{"formula": "Zr2NiPb", "sg": "P2_1/m, #11", "xc": "PBEsol", "elastic-constant Debye temperature T_D [K]": 250.8}
{"formula": "PbAt2", "sg": "P6_3mc, #186", "case": "+2.4% uniaxial deformation along [11-20]", "xc": "r2SCAN+rVV10", "lowest zone-centre optic mode frequency (negative when imaginary) [cm-1]": 13.26}
{"formula": "Ta2WMo", "sg": "P4/mmm, #123", "xc": "WC", "N(E) within ~0.4 eV of E_F [states/eV per atom]": 0.757}
{"formula": "IrPtNi2Si2", "sg": "P4mm, #99", "xc": "HSE06", "incompressibility [GPa]": 253}
{"formula": "TiRh2Ge2", "sg": "I4/mmm, #139", "xc": "HSE06", "second-order elastic constant C33 [GPa]": 310.1, "second-order elastic constant C44 [GPa]": 21.05, "Voigt-Reuss-Hill Poisson ratio ν_VRH": 0.382, "longitudinal wave speed c_L in a polycrystal [km s⁻¹]": 5.291, "isotropic aggregate V_S [km s⁻¹]": 2.311, "elastic-constant Debye temperature T_D [K]": 310.3}
{"formula": "Zn3SSeTe", "sg": "Imm2", "xc": "r2SCAN", "remark": "without LO-TO splitting", "highest optical phonon frequency at Γ [cm-1]": 280}
{"formula": "PtAu2", "sg": "P-3m1, #164", "xc": "r2SCAN+SOC", "volume per atom [A^3/atom]": 16.6}
{"formula": "Sc2CrAuC", "sg": "P4/mmm, #123", "case": "4 GPa", "xc": "r2SCAN", "remark": "doubtful: differences from other cells or methods may come from unequal k-meshes, smearings or other settings", "highest spin magnetic moment among all atomic sites [Bohr magnetons]": 2.302}
{"formula": "L10 AuCu", "case": "-1.6% uniaxial deformation along [001]", "xc": "r2SCAN", "lowest zone-centre optic mode frequency (negative when imaginary) [cm-1]": 141.2}
{"formula": "LiTlSSe", "sg": "Cc, #9", "xc": "HSE06", "calculated VBM–CBM gap [eV]": 1.83}
{"formula": "Cs6OS2", "sg": "P-3m1, #164", "xc": "PBEsol+D3(BJ)", "formation energy per atom [eV/atom]": -1.20}
{"formula": "TiVSi2C4", "sg": "Pm, #6", "xc": "AM05", "N(E) within ~0.4 eV of E_F [states/eV per atom]": 0.432, "TiSi3C4–TiV3C4 mixing energy (Pmm2 endmembers as reference) [meV per atom]": 77.06}
{"formula": "CuBiO2", "sg": "C2/m, #12", "xc": "SevenNet-l3i5 (machine-learned potential)", "volume per atom [A^3/atom]": 17.7}
{"formula": "B2 CdO", "xc": "LDA", "N(E) within ~0.2 eV of E_F [states/eV per atom]": 0.309, "mean Fermi velocity ⟨v_F⟩ [10⁵ m/s]": 1.576}
{"formula": "Sn2PbSi", "sg": "I-42d, #122", "xc": "PBEsol", "N(E) within ~0.4 eV of E_F [states/eV per atom]": 0.127, "Voigt–Reuss–Hill shear modulus [GPa]": 22.70, "E_Hill [GPa]": 58.32, "second-order elastic constant C11 [GPa]": 66.64, "second-order elastic constant C12 [GPa]": 33.58, "second-order elastic constant C13 [GPa]": 34.76}
{"formula": "Fr2Na3Br2Cl3", "sg": "Cm, #8", "xc": "PET-MAD-S 1.6 (machine-learned potential)", "formation energy per atom [eV/atom]": -2.01}
{"formula": "LiRuBr4", "sg": "I-4, #82", "xc": "SCAN+rVV10", "CBM effective mass [mₑ]": 2.73}
{"formula": "EuC2", "sg": "I4/mmm, #139", "xc": "HISS", "volume per atom [A^3/atom]": 18.4, "observed": "EuC2 (C2/c): volume 18.70 Å³/atom (298 K, diffraction)"}
{"formula": "Rb2Ca2SbBi", "sg": "P4mm, #99", "case": "-3% uniaxial deformation along [100]", "xc": "HSE06", "calculated VBM–CBM gap [eV]": 1.78}
{"formula": "L12 Ni3Sn", "sg": "Pm-3m, #221", "case": "+1.6% axial strain along [001] at fixed cross-section", "xc": "PBEsol", "N(E) within ~0.2 eV of E_F [states/eV per atom]": 0.702, "mean Fermi velocity ⟨v_F⟩ [10⁵ m/s]": 1.457, "strain energy [meV per atom]": 2.669, "longitudinal stress in uniaxial tension (+) or compression (−) [GPa]": 4.255}
{"formula": "Ag4TiTe4", "sg": "I-42m, #121", "xc": "TASK", "CBM effective mass [mₑ]": 0.91}
{"formula": "LiZrRuP", "sg": "F-43m, #216", "xc": "PBEsol", "remark": "doubtful", "CBM effective mass [mₑ]": 0.43}
{"formula": "Y3Sc2InN6", "sg": "P3m1, #156", "xc": "r2SCAN", "CBM effective mass [mₑ]": 0.35}
{"formula": "TaTiNb4Si4", "sg": "P4/m, #83", "case": "ε_biax = +0.5% in the (001) plane", "xc": "SOGGA", "N(E) within ~0.2 eV of E_F [states/eV per atom]": 0.561, "strain energy [meV per atom]": 0.770, "average in-plane normal stress (+ tensile, − compressive) [GPa]": 1.906}
{"formula": "NbAu3", "sg": "P4/nmm", "xc": "r2SCAN", "remark": "without LO-TO splitting", "highest optical phonon frequency at Γ [cm-1]": 172}
{"formula": "zinc-blende BP", "case": "ε_biax = -3% in the (110) plane", "xc": "HSE06", "calculated VBM–CBM gap [eV]": 1.49, "observed": "unstrained BP (F-43m): band gap 2.1 eV"}
{"formula": "ScW2B4", "sg": "Immm", "xc": "optB88-vdW", "N(E) within ~0.2 eV of E_F [states/eV per atom]": 0.200}
{"formula": "CsRbLi2Te2", "sg": "P4mm", "xc": "PBEsol", "volume per atom [A^3/atom]": 32.7}
{"formula": "TiAu4", "sg": "I4/m", "xc": "HSE06", "volume per atom [A^3/atom]": 16.9}
{"formula": "Ti3TaGe2", "sg": "P-3m1, #164", "xc": "rev-vdW-DF2", "N(E) within ~0.2 eV of E_F [states/eV per atom]": 0.631}
{"formula": "TlNiF6", "sg": "R-3, #148", "xc": "PBEsol", "remark": "without LO-TO splitting", "highest optical phonon frequency at Γ [cm-1]": 514}
{"formula": "TiW2MoSi8", "sg": "Cmmm", "xc": "HSE06", "formation energy per atom [eV/atom]": -0.43}